We ran PET-OMat-S (machine-learned potential) on Fe2PtNi2 (I4mm) and found that its second-order elastic constant C44 is 112.3 GPa, its VRH Poisson's ratio is 0.303, its longitudinal wave speed cL in a polycrystal is 5.157 km s⁻¹, its polycrystalline shear wave velocity is 2.740 km s⁻¹ and its elastic-constant Debye temperature TD is 395.0 K. We ran WC on zinc-blende ZnS (remark: doubtful: the k-mesh, or the interpolation on it, may be too coarse) and found that its ΔE relative to P63mc (form 1) is -1.20 meV per atom. We ran DFT-LDA on orthorhombic Sr2BiTaO6 (Amm2) and found that its calculated Eg^dir is 1.678 eV. We ran DFT (PBEsol) on tetragonal Zn5S2Se2Te (I-4m2) (uniaxial [001] strain of +3%) and found that its a-axis lattice constant is 3.942 Å, its c is 28.70 Å, its theoretical density is 5.040 g/cm3, its avg. NN distance rNN is 2.417 Å, its distance from selenium to the closest atom in its first coordination shell is 2.447 Å and its largest Se–ligand distance in the first coordination shell is 2.449 Å. We ran r2SCAN meta-GGA on trigonal La2ScAl3O9 (P-3m1) and found that its theoretical density is 5.830 g/cm3, its avg. NN distance rNN is 2.010 Å, its a-axis lattice constant is 5.285 Å, its c is 6.449 Å and its average Sc-site bond length (12 nearest neighbors) is 2.611 Å. We ran DFT-LDA on hexagonal MgIn2GeO6 (P-6m2) and found that its atomic volume is 11.5 Å3/atom. We ran r2SCAN meta-GGA on orthorhombic NaLaZr2O6 (Pmma) and found that its atomic volume is 13.5 Å3/atom. We ran HSE06 hybrid DFT on trigonal InAlPAs (P3m1) and found that its calculated Eg^dir is 1.495 eV. When SiO2 (Pna21) is calculated with rigid-ion Morse (force field) (remark: doubtful), the atomic volume is 15.1 Å3/atom. Experimentally, SiO2 (P3221) has a volume of 12.54 Å³/atom (diffraction). When CrFeCoCd (F-43m) is calculated with DFT (PBEsol), the magnetic moment is 1.79 Bohr magnetons per atom. When rhombohedral Ge5HfN8 (R-3m) is calculated with DFT (PBEsol), the average electron effective mass is 0.17 m0. When rhombohedral GaAlO3 (R32) ((10-10) biaxial strain, ε = -3.6%) is calculated with r2SCAN meta-GGA, the atomic volume is 8.7 Å3/atom. We ran DFT (PBEsol) on IrBi2 (P21/c) and found that its theoretical density is 13.74 g/cm3, its avg. NN distance rNN is 2.713 Å, its a-axis lattice constant is 6.899 Å, its b-axis lattice constant is 6.816 Å, its c is 6.989 Å and its conventional unit cell angle β is 116.2 degrees. Experiment gives it a = 6.901, b = 6.788, c = 6.962 Å (powder, cell quoted from ICSD 424397, on the paper's own axes). We ran r2SCAN meta-GGA on rhombohedral MgZnO2 (R-3m) (uniaxial [0001] strain of -2.25%) (remark: without LO-TO splitting) and found that its highest-frequency Γ mode without LO–TO splitting is 566 cm⁻¹. When wurtzite boron nitride is calculated with revPBE+D3(BJ) (remark: without LO-TO splitting), the highest-frequency Γ mode without LO–TO splitting is 1134 cm⁻¹. Experimentally, BN (hexagonal, P63/mmc) has a highest zone-centre phonon of 1370 cm⁻¹ (Lorentz oscillator parameters from literature infrared data). We ran r2SCAN meta-GGA on orthorhombic NbOsO4 (Cmmm) and found that its formation energy is -1.87 eV/atom. When monoclinic GaAl (Cm) is calculated with DFT (PBEsol), the density of electronic states g(E) within roughly 0.2 eV on either side of the Fermi level is 0.390 states/eV per atom. We ran DFT (PBEsol) on HfCrC2 (R-3m) and found that its density of electronic states g(E) within roughly 0.2 eV on either side of the Fermi level is 0.678 states/eV per atom, its Fermi-surface average of vF is 2.791 10⁵ m/s, its spin polarisation in the vicinity of the Fermi level is 52.54 % and its maximum site-projected spin moment is 1.522 μB. When Cd7NiO8 (Cm) is calculated with PBE+U, the formation energy is -1.30 eV/atom. We ran PET-MAD-S 1.6 (machine-learned potential) on tetragonal Cd4HgSe5 (I-4m2) (remark: without LO-TO splitting) and found that its highest-frequency Γ mode without LO–TO splitting is 191 cm⁻¹. When monoclinic In2Ag3Bi2 (C2/m) (at the lattice parameters of In2Ag3Sn2) is calculated with DFT-LDA, the density of electronic states g(E) within roughly 0.2 eV on either side of the Fermi level is 0.324 states/eV per atom. We ran revTPSS on hexagonal iron platinum (FePt) (P-6m2) and found that its magnetic moment is 1.60 Bohr magnetons per atom. As measured, FePt (P4/mmm) has a net moment of 1.7 μB/atom. When trigonal InScN2 (P3m1) is calculated with DFT-LDA, the atomic volume is 14.4 Å3/atom. When monoclinic Pt3Ni4 (Cm) (spin-polarized, FM) is calculated with DFT (PBE), the magnetic moment is 0.56 Bohr magnetons per atom. We ran PBEsol0 on cubic cesium manganese fluoride (remark: not the ground state) and found that its calculated bandgap energy is 5.29 eV. When rock-salt LaSb (Fm-3m) is calculated with DFT (PBEsol), the compression modulus is 58 GPa. In the lab, LaSb (Fm-3m) shows a bulk modulus of 71.5 GPa. We ran DFT (PBE) on rhombohedral TlGaNP (R3m) (under 3 GPa pressure) (remark: doubtful) and found that its Fermi-surface average of vF is 7.688 10⁵ m/s. When rhombohedral magnesium germanium nitride (MgGeN2) (R-3m) is calculated with PET-OMat-S+D3(BJ) (machine-learned potential), the compression modulus is 179 GPa. We ran PBEsol0 on cubic BaTiO3 (Pm-3m) (+2.25% shear strain between [001] and [110]) and found that its calculated bandgap energy is 3.69 eV. When unstrained BaTiO3 (Pm-3m) is measured, the band gap is 3.41 eV (thermal gap from high-temperature equilibrium conductivity (above 600 C), conductivity minimum vs PO2). When rhombohedral MoSTe (R3m) is calculated with PBE0, the calculated bandgap energy is 1.42 eV. We ran DFT (PBEsol) on LaLuAl2O6 (I-42m) (-1% biaxial strain in the (001) plane) and found that its calculated bandgap energy is 3.72 eV. When trigonal CoZnO2 (P3m1) is calculated with rigid-ion Morse (force field) (remark: without LO-TO splitting), the highest-frequency Γ mode without LO–TO splitting is 652 cm⁻¹.